Computed values

SCAN run on BiAlO3 in Cm finished: calculated direct band gap = 2.151 eV
PBE+D3(BJ) run on In2Ga2Se3Te in P3m1 finished: bulk modulus = 28 GPa
WC run on PtFe3 in P4/mmm, lattice fixed to that of MnFe3 finished: DOS near EF (about ±0.2 eV) = 1.272 states/eV per atom, mean Fermi speed = 2.474 10⁵ m/s, spin polarisation in the vicinity of the Fermi level = -12.58 %, maximum local spin moment = 2.075 μB [lab value: unstrained PtFe3 (Pm-3m): ordered moment = 2.7 μB (for Fe)]
DFT-PBEsol run on InAlN2 in P3m1, uniaxial [0001] strain of -1% finished: calculated direct band gap = 1.009 eV [lab value: Al0.5In0.5N (alloy, wurtzite, P63mc): optical gap = 2.56 eV (film, sputtered on sapphire, degenerate n-type 10^20-10^21 cm-3, Burstein-Moss shifted)]
DFT (LDA) run on zinc blende ZnS, biaxially strained by -2% in the (001) plane finished: static dielectric constant ε0 = 8.6 [lab value: unstrained ZnS (sphalerite, F-43m): static permittivity = 8.3 (at 10^12 Hz)]
Stillinger-Weber (force field) run on cubic zinc telluride, biaxially strained by +3.6% in the (001) plane finished: V/N = 29.3 Å³/atom [lab value: unstrained ZnTe (F-43m): volume = 28.22 Å³/atom (diffraction)]
DFT-PBEsol run on A15 V3Ge, uniaxial [111] strain of +3% finished: DOS near EF (about ±0.2 eV) = 1.422 states/eV per atom, strain-induced change in total energy = 4.928 meV per atom, uniaxial stress (tension positive) = 4.529 GPa
DFT-PBEsol run on Y2ScGaN4 in Cm finished: lowest zone-center optical phonon frequency (negative if imaginary) = 65.66 1/cm
DFT-PBE run on Sc3InN4 in R-3m, uniaxial [1-100] strain of -0.75% finished: mean lateral strain ε_lat = 0.157 %
DFT-PBE run on WRuO4 in Cmmm, biaxially strained by -0.75% in the (100) plane finished: DOS near EF (about ±0.2 eV) = 0.485 states/eV per atom, strain-induced change in total energy = 2.540 meV per atom, direction-averaged in-plane stress σip (positive for tension) = -4.489 GPa
SevenNet-0 (machine-learned potential) run on zirconium orthogermanate in P4/nbm (remark: without LO-TO splitting) finished: highest phonon wavenumber at q = 0 (without LO–TO splitting) = 759 1/cm [lab value: ZrGeO4 (I41/a): highest zone-centre phonon = 802 cm⁻¹ (powder, Raman spectroscopy)]
DFT-PBEsol run on Zn2STe in P3m1 (remark: without LO-TO splitting) finished: highest phonon wavenumber at q = 0 (without LO–TO splitting) = 298 1/cm